Calculated properties

## SrY₂CoO₅ in Immm, non-spin-polarized
DFT (PBEsol) results
V/N: 12.6 Å^3/atom

## wurtzite InP in P63mc
PW91 results
V/N: 26.8 Å^3/atom
observed: InP (F-43m): volume = 25.27 Å³/atom (diffraction)

## face-centered cubic lead
MEAM (force field) results
V/N: 30.3 Å^3/atom
observed: volume = 30.33 Å³/atom (diffraction)

## TaMn₃Zn₄ in Cmmm
PET-OMat-S (machine-learned potential) results
V/N: 14.2 Å^3/atom

## HfZrO4 in I41/a
DFT (PBEsol) results
V/N: 11.0 Å^3/atom

## In₂GaAs₂Sb in Cm
DFT (PBEsol) results
V/N: 28.2 Å^3/atom

## tungsten disulfide in P6₃/mmc, biaxially strained by +2.4% in the (0001) plane
MACE-MPA-0+D3(BJ) (machine-learned potential) results
V/N: 18.6 Å^3/atom
observed: unstrained WS2 (P63/mmc): volume = 17.68 Å³/atom (diffraction)

## CoNi₃O₄ in Cmmm
PET-OMat-S (machine-learned potential) results
V/N: 9.5 Å^3/atom

## Co2PAs2Cl in P21
SevenNet-0 (machine-learned potential) results
V/N: 15.0 Å^3/atom

## KTaO3 in Cmcm
DFT (PBE) results
V/N: 20.5 Å^3/atom
observed: KTaO3 (Pm-3m): volume = 12.69 Å³/atom (298 K, diffraction)

## TaAlF₅ in Immm, biaxially strained by +1.5% in the (001) plane
PBE+D3(BJ) results
V/N: 13.9 Å^3/atom

## LiInPCl in R3m, P = 4 GPa
PBE+D3 results
V/N: 19.8 Å^3/atom

## zinc arsenide in Pn3̄m, P = 4 GPa
DFT (r2SCAN) results
V/N: 19.1 Å^3/atom
observed: Zn3As2 (Pn-3m) at ambient pressure: volume = 19.61 Å³/atom (diffraction)

## tantalum ditelluride in P6₃mc
PBE+D3(BJ) results
V/N: 25.3 Å^3/atom
observed: TaTe2 (C2/m): volume = 26.32 Å³/atom (diffraction)

## Pt3Fe in C2/m
MACE-MPA-0 (machine-learned potential) results
V/N: 15.0 Å^3/atom
observed: Pt3Fe (Pm-3m): volume = 14.42 Å³/atom (diffraction)

## ordered Hg₀.₇₅Zn₀.₂₅Se₀.₂₅Te₀.₇₅ in R3m
PET-MAD-S 1.6 (machine-learned potential) results
V/N: 32.2 Å^3/atom